[r2SCAN] Na2NiFeF7 [Imma] (remark: not the ground state): lattice constant a = 7.188 Å, lattice constant b = 10.25 Å, lattice constant c = 7.438 Å [experimental value: a = 7.234 Å (on the paper's own axes)]
[r2SCAN] Pd3AuCu2Sn8 [Pm] (remark: doubtful: the k-mesh, or the interpolation on it, may be too coarse): lattice constant a = 7.558 Å, lattice constant b = 4.309 Å
[r2SCAN] Sr2Pt4Zn3Al [P-4m2]: lattice constant a = 4.263 Å, lattice constant c = 10.66 Å
[r2SCAN] A15 V3Pd [Pm-3n], Hf substituting for V, 1 in 24: lattice constant a = 4.810 Å, mean distance from the doped site to its 14 nearest neighbours = 2.856 Å, change in volume per atom = 1.822 %
[r2SCAN] BaRuSbO6 [P312]: lattice constant a = 5.277 Å, lattice constant c = 5.775 Å
[r2SCAN] Zr6NO [R32], S substitutional on O, 1 in 4 (remark: doubtful: a label or description may not fit the structure that was computed): lattice constant a = 5.688 Å, lattice constant c = 31.88 Å, mean distance from the doped site to its 6 nearest neighbours = 2.472 Å, change in volume per atom = 2.638 %
[r2SCAN+D3(BJ)] Sb2Bi2Se3Te3 [Cm]: lattice constant a = 7.292 Å, lattice constant b = 4.210 Å, lattice constant c = 20.25 Å, density = 6.894 g/cm³, mean distance to the nearest neighbour = 2.973 Å, mean distance from Bi to its 6 nearest neighbours = 3.008 Å
[r2SCAN] trirutile-type nickel tantalate, Te substitutional on Ta, 1 in 8: lattice constant a = 4.725 Å, lattice constant c = 9.151 Å, mean distance from the doped site to its 6 nearest neighbours = 2.037 Å, change in volume per atom = 0.607 %